[MACE-MPA-0 (machine-learned potential)] CdMgSn2O6 [No. 146], biaxial ε_∥ = -2.4%, (11-20) plane: energy relative to the unstrained cell = 10.65 meV/atom, mean in-plane stress, positive in tension = -5.899 GPa
[r2SCAN+rVV10] demicheleite-(Cl) (BiSCl) [Pnma], -3% uniaxial strain along [010]: hole mass (harmonic mean over directions) = 0.694 m_e
[CHGNet 0.3.0 (machine-learned potential)] silicon carbide [No. 194], ε = +2% along [11-20], all other strain components zero (remark: without LO-TO splitting): highest zone-center phonon = 666 cm-1 [measured: unstrained SiC (3C (zinc blende), F-43m): highest zone-centre phonon 797.5 cm⁻¹ (292 K, FTIR reflectance)]
[mBJ] Ba3HfTi2O9 [No. 164] (remark: doubtful): hole mass (harmonic mean over directions) = 1.395 m_e